{"compound": "Sb2CrO2S3", "space_group": "I4/mmm", "system": "no spin", "method": "HISS", "theoretical band gap [eV]": 0.0}
{"compound": "CoI3", "space_group": "C2/m, No. 12", "method": "r²SCAN+rVV10", "a [angstrom]": 6.653, "b-axis lattice constant [angstrom]": 11.51, "c [angstrom]": 6.810, "density [g cm⁻³]": 5.870, "⟨dNN⟩ [angstrom]": 2.591, "β (conventional cell) [deg]": 107.5}
{"compound": "manganese sulfide", "space_group": "P42/mnm, No. 136", "system": "at p = 2.5 GPa", "method": "r2SCAN", "magnetization M [μB/atom]": 0.0}
{"compound": "BP", "space_group": "P63/mmc", "system": "-0.75% biaxial strain in the (0001) plane", "method": "rev-vdW-DF2", "mean atomic volume [A^3/atom]": 17, "experiment": "unstrained BP (F-43m): volume = 11.77 Å³/atom (diffraction)"}
{"compound": "Ga2Al4N5P", "space_group": "P3m1, No. 156", "method": "LDA", "D(E) averaged from about 0.4 eV below to about 0.4 eV above EF [states/eV per atom]": 0.081}
{"compound": "Au3InBi", "space_group": "P3m1", "system": "+1% biaxial strain in the (0001) plane", "method": "WC", "remark": "doubtful", "ΔE vs. the undeformed cell [meV atom⁻¹]": 1.815}
{"compound": "B11 TiAu", "system": "uniaxially strained by +1.6% along [001]", "method": "HSEsol", "theoretical band gap [eV]": 0.0}
{"compound": "Fe3Si2", "space_group": "R-3m, No. 166", "method": "r2SCAN", "magnetization M [μB/atom]": 1.2}
{"compound": "CrInTe4", "space_group": "P2/m, No. 10", "method": "HSE06", "remark": "doubtful: it includes the strain energy of another functional's geometry", "enthalpy of formation [eV atom⁻¹]": -0.2}
{"compound": "W4Se5Te3", "space_group": "P3m1, No. 156", "method": "LDA", "remark": "doubtful: it includes the strain energy of another functional's geometry", "enthalpy of formation [eV atom⁻¹]": -0.4}
{"compound": "high-temperature hexagonal barium aluminate", "method": "r2SCAN", "me* [m_0]": 0.46}
{"compound": "Cd5HgS3Te3", "space_group": "Cm, No. 8", "method": "Stillinger-Weber (force field)", "remark": "without LO-TO splitting", "highest-frequency Γ mode without LO–TO splitting [cm-1]": 355}
{"compound": "Se2S", "space_group": "P21", "system": "-1.2% biaxial strain in the (001) plane", "method": "HSE06+D3", "longest Se bond length in the first coordination shell [angstrom]": 2.348, "strain along the (001) plane normal [%]": 0.122}
{"compound": "Gd4BiSbS4", "space_group": "P4/mmm", "method": "BEEF-vdW", "magnetization M [μB/atom]": 2.8}
{"compound": "RhNi7", "space_group": "Fm-3m", "system": "-1.6% biaxial strain in the (001) plane", "method": "r2SCAN", "mean atomic volume [A^3/atom]": 11}
{"compound": "Mn5HgS4Se2", "space_group": "P3m1, No. 156", "system": "with the lattice vectors of Cd5HgS4Se2", "method": "PBEsol", "D(E) averaged from about 0.4 eV below to about 0.4 eV above EF [states/eV per atom]": 0.168, "spin polarization near the Fermi level [%]": -35.53, "max. atomic spin moment ms [μ_B]": 4.423}
{"compound": "Hf2Nb2WC5", "space_group": "R3m, No. 160", "method": "PBEsol", "D(E) averaged from about 0.2 eV below to about 0.2 eV above EF [states/eV per atom]": 0.266}
{"compound": "PtCu", "space_group": "C2", "system": "-1.2% biaxial strain in the (100) plane", "method": "PBEsol", "remark": "doubtful: the k-mesh, or the interpolation on it, may be too coarse", "D(E) averaged from about 0.2 eV below to about 0.2 eV above EF [states/eV per atom]": 0.673}
{"compound": "PbZn2SeTe2", "space_group": "P3m1", "method": "WC", "theoretical band gap [eV]": 0.4}
{"compound": "dehydroxylated pyrophyllite (Al2Si4O11)", "space_group": "P-1", "method": "HSE06+D3", "mean atomic volume [A^3/atom]": 13, "experiment": "volume = 13.06 Å³/atom (diffraction)"}
{"compound": "Cr5W4", "space_group": "P-3m1, No. 164", "method": "MS-PBEl", "D(E) averaged from about 0.2 eV below to about 0.2 eV above EF [states/eV per atom]": 0.608}
{"compound": "Ta2Co2Al", "space_group": "P4/mbm, No. 127", "system": "biaxially strained by +3% in the (001) plane", "method": "PBEsol", "remark": "doubtful", "ΔE vs. the undeformed cell [meV atom⁻¹]": 18.94}
{"compound": "GeSSe", "space_group": "P63mc, No. 186", "method": "r²SCAN+rVV10", "enthalpy of formation [eV atom⁻¹]": -0.2}
{"compound": "ZnHgSeTe", "space_group": "P3m1, No. 156", "method": "r2SCAN", "a [angstrom]": 4.339, "c [angstrom]": 21.32, "density [g cm⁻³]": 6.774, "⟨dNN⟩ [angstrom]": 2.588}